DFT results

Crystal	Space group	Case	Theory	Remark	Result	experiment
Rh5 Sn3	#65	-	PBEsol	-	lowest optical phonon frequency at Γ (imaginary shown as negative) 67.71 cm^-1	-
Ba1 Ca3 S4	#123	-	HSE06	without LO-TO splitting	highest Γ-point phonon frequency 294 cm^-1	-
Al4 Hf1 Pt5	#123	-	LDA (VWN)	-	density of electronic states g(E) within roughly 0.2 eV on either side of the Fermi level 0.427 states/eV per atom	-
Ba1 Li2 O4 Zr1	#121	-	MGGAC	-	direction-averaged hole mass m$_h$ (harmonic mean) 1.637 m_e	-
Mn2 Ni3 Ru1 Sc2	#69	-	HSE06	without LO-TO splitting	highest Γ-point phonon frequency 310 cm^-1	-
Si1 Sn1	#8	-	r²SCAN+D3(BJ)	-	computed band-gap energy 0.60 eV	-
stannite copper manganese tin selenide	-	-1% biaxial strain in the (001) plane	LDA	-	computed band-gap energy 0.00 eV	unstrained Cu2MnSnSe4 (kesterite, I-4): band gap = 0.88 eV (direct)
Al2 Ga1 Pd2	#164	-	optB88-vdW	-	ΔH$_f$ -0.68 eV/atom	-
Ga2 N4 Sn1 Zn1	#25	-	PET-OMAD-S (machine-learned potential)	-	K$_0$ 154 GPa	-
silver aluminum selenide	#156	-	PBE0	-	computed minimum vertical band gap 2.693 eV	AgAlSe2 (chalcopyrite, I-42d): band gap = 2.55 eV
As1 Bi1 Ga2	#122	-	PBEsol	-	K$_0$ 53 GPa	-
B2 ruthenium aluminide	#221	+1.5% shear strain between [001] and [110]	r²SCAN	without LO-TO splitting	highest Γ-point phonon frequency 334 cm^-1	-
Mn2AsPSe8	P-1	-	vdW-DF-cx	doubtful: it includes the strain energy of another functional's geometry	ΔH$_{mix}$ relative to MnAsSe$_4$ (C2/m) and MnPSe$_4$ (C2/m) 2.463 meV atom⁻¹	-
MgCdGa4O8	F-43m	-	HISS	-	computed band-gap energy 5.09 eV	-
akimotoite (magnesium metasilicate)	#148	-	PBEsol	-	single-crystal elastic constant C44 102.8 GPa; ν$_{VRH}$ 0.242; longitudinal wave velocity of the polycrystalline aggregate 9.901 km/s; polycrystalline transverse sound velocity 5.773 km/s; θ$_D$ from elastic constants 922.2 K	C44 = 106 GPa (ilmenite structure, 298 K), Poisson's ratio = 0.24 (akimotoite), longitudinal speed of sound = 10.1 km/s (ilmenite, 298 K, isotropic average from elastic moduli), transverse speed of sound = 5.84 km/s (Brillouin scattering), Debye temperature = 943 K (ilmenite, from elastic constants, from room-temperature mean sound velocity)
Al2 C1 N1 O1 Sc1	#166	-	mBEEF	-	direction-averaged hole mass m$_h$ (harmonic mean) 0.438 m_e	-
Ge1 Si1 Zr4	#97	-4.5% biaxial strain in the (100) plane, other dimensions held	MS-B86bl	-	computed band-gap energy 0.00 eV	-
AgAuSnO2	C2/c	-	PBEsol	-	polycrystalline transverse sound velocity 1.388 km/s; θ$_D$ from elastic constants 183.9 K	-
Zn2Pb2Bi3As	C2	-	r²SCAN	-	density of electronic states g(E) within roughly 0.2 eV on either side of the Fermi level 0.133 states/eV per atom	-
Ag1 Al1 Cu1 Pt1	#216	-	RPA@r²SCAN	-	ΔH$_f$ -0.32 eV/atom	-
C1 Hf1 Te1 Zr1	#187	-	HSE06	-	density of electronic states g(E) within roughly 0.2 eV on either side of the Fermi level 0.196 states/eV per atom	-
LiMgAs	F-43m	-	PBEsol	-	mean atomic volume 19.4 Å³/atom	-
F2 Sr2 Te2 Zn1	#115	-	r²SCAN+D3(BJ)	-	relative permittivity ε$_r$ (electronic contribution, averaged over directions) 5.149; static refractive index n(0) averaged over directions 2.269; Δn (n$_e$ − n$_o$) -0.285	-
BAlAs2	Pmm2	-1.5% biaxial strain in the (001) plane	HSE06	-	lowest optical phonon frequency at Γ (imaginary shown as negative) 70.01 cm^-1	-